Compound; Symmetry; System; Functional; Remark; Result; experiment
ordered Ge0.5Sn0.5C; R3m; +2.4% uniaxial deformation along [0001]; DFT-PBE; -; V/N 15.1 Å^3/atom; -
TiWO5; I4mm; at 8 GPa; DFT-PBEsol; -; V/N 16.3 Å^3/atom; -
GaAlSc2O6; Cm; (010) plane strained biaxially by +1.2%; optB88-vdW; -; theoretical direct gap E_g,dir 2.679 eV; -
γ-InSe; R3m; +1.6% uniaxial deformation along [11-20]; GLLB-SC; -; effective mass of electrons 0.09 mₑ; unstrained InSe (gamma polytype, rhombohedral, R3m): electron mass = 0.138 m_e (in the basal plane, cyclotron mass measurement)
cubic ZrSrO3; -; -; DFT-PBEsol; -; V/N 14.1 Å^3/atom; ZrSrO3 (Pnma): volume = 13.79 Å³/atom (diffraction)
ordered Ga1.5Al0.5O3; R3; -; HSE06@PBE; -; theoretical bandgap energy 4.67 eV; Ga1.5Al0.5O3 (alloy, monoclinic beta, C2/m): band gap = 5.15 eV (film, XPS energy loss onset)
AlB2N3; Amm2; -; rev-vdW-DF2; -; "a 6.320 Å; unit-cell edge length b 2.674 Å; c-axis length 14.39 Å; volumetric mass density 2.475 g/cm3; mean nearest-neighbour (NN) spacing 1.496 Å; shortest Al–neighbor distance in the first coordination shell 1.726 Å"; -
TaBiBa2O6; P4/mmm; -; DFT-r2SCAN; -; "volumetric mass density 7.955 g/cm3; mean nearest-neighbour (NN) spacing 2.255 Å; a 4.289 Å; c-axis length 8.629 Å; average nearest-neighbor distance at the 12-coordinate Ba site 3.043 Å"; -
VTi3O8; C2/m; +1.5% (100) biaxial strain, out-of-plane dimension fixed; PW91+U; -; largest atomic spin magnetic moment 0.983 μ_B; -
CoZrSi2; Pmn2_1; -; DFT-PBE; -; "volumetric mass density 5.988 g/cm3; mean nearest-neighbour (NN) spacing 2.439 Å; a 3.831 Å; unit-cell edge length b 5.759 Å; c-axis length 5.187 Å; average nearest-neighbor distance at the 7-coordinate Co site 2.440 Å"; -
cubic K3Sb; -; P = 4 GPa; DFT-r2SCAN; -; m_h* (harmonic average over directions) 0.974 mₑ; -
AlCuRu; F-43m; (111) plane strained biaxially by +3%; RPBE; -; V/N 15.7 Å^3/atom; -
AlSc2YN4; P2/m; -; DFT (LDA); -; wavenumber of the lowest-lying optical phonon at the Brillouin zone centre (negative if imaginary) -82.83 1/cm; -
ordered W0.5Mo0.5Si2; P2; +3% (001) biaxial strain, out-of-plane dimension fixed; DFT-r2SCAN; doubtful: the gap is so narrow that the bands may be crossed or inverted; theoretical direct gap E_g,dir 0.502 eV; -
GaTlPAs; Pmm2; -; DFT-PBE; -; ΔE_f -0.09 eV per atom; -
Mn2InSb; P-6m2; -; SevenNet-l3i5 (machine-learned potential); -; ΔE_f 0.06 eV per atom; -
Mo6PbS8; R-3; -3% biaxial strain in the (0001) plane; DFT-PBEsol; -; relative change in the (0001) interplanar spacing 1.777 %; -
Cu2Ni; Fm-3m; -; DFT-PBEsol; without LO-TO splitting; highest Γ-point phonon frequency 274 1/cm; -
Cd2Zn3S4Se; R3m; -; DFT-PBEsol; -; theoretical direct gap E_g,dir 0.723 eV; -
Cd5Hg2SeTe6; Imm2; -; DFT-PBE; -; V/N 35.4 Å^3/atom; -
Fe6ScGe6; P6/mmm; opposite spins on successive (0001) layers; DFT-r2SCAN; -; V/N 13.9 Å^3/atom; Fe6ScGe6 (P6/mmm): volume = 13.66 Å³/atom (diffraction)
B1 ScN; -; (001) plane strained biaxially by +0.8%; PET-MAD-S 1.6 (machine-learned potential); -; wavenumber of the lowest-lying optical phonon at the Brillouin zone centre (negative if imaginary) 341.0 1/cm; -
W2MoSi6; C222; +2.4% biaxial strain in the (100) plane; DFT-r2SCAN; -; V/N 13.8 Å^3/atom; -
NbTaTiC3; I4mm; +1% uniaxial deformation along [110]; MACE-MPA-0 (machine-learned potential); -; V/N 11.0 Å^3/atom; -
SnGeSi2O8; P1; +0.8% uniaxial deformation along [001]; DFT-PBEsol; -; theoretical bandgap energy 2.91 eV; -
NbVO4; Cmmm; -3% uniaxial deformation along [100]; DFT-HSE06; -; magnetization M 0.33 Bohr magnetons per atom; -
Ni5Co4Fe2Mn; Pmm2; (001) plane strained biaxially by +0.8%; DFT-PBE; -; "a 3.563 Å; unit-cell edge length b 3.582 Å; c-axis length 10.56 Å; volumetric mass density 8.571 g/cm3; mean nearest-neighbour (NN) spacing 2.494 Å; shortest Ni–neighbor distance in the first coordination shell 2.485 Å"; -
AlInYN3; P-3m1; P-3m1 chemical order, 0% hetero-pairs; DFT-PBEsol; doubtful: it includes the strain energy of another functional's geometry; relative energy E_rel (reference: P3m1 ordering) -5.277 meV/atom; -
GaVCGe; R3m; -; DFT-PBE; -; V/N 15.6 Å^3/atom; -
wurtzite ZnS; -; -; DFT-PBE; without LO-TO splitting; highest Γ-point phonon frequency 321 1/cm; ZnS (F-43m): highest zone-centre phonon = 277.5 cm⁻¹ (16 K, Raman scattering)
Ti2ZrHfSe8; C222; (010) plane strained biaxially by -0.75%; DFT-r2SCAN; -; "a 7.316 Å; unit-cell edge length b 11.10 Å; c-axis length 7.319 Å; volumetric mass density 5.572 g/cm3; mean nearest-neighbour (NN) spacing 2.562 Å; shortest Ti–neighbor distance in the first coordination shell 2.532 Å"; -
Nb4Co4Si7; I4/mmm; -; DFT-PBE; -; V/N 13.2 Å^3/atom; -